MACE-MPA-0 (machine-learned potential) run on NbO2 [Pbca] finished: volume = 11.3 Å³/atom [measured: NbO2 (I41/a): volume = 11.69 Å³/atom (diffraction)]
DFT-LDA run on 9R-barium metasilicate finished: volume = 11.4 Å³/atom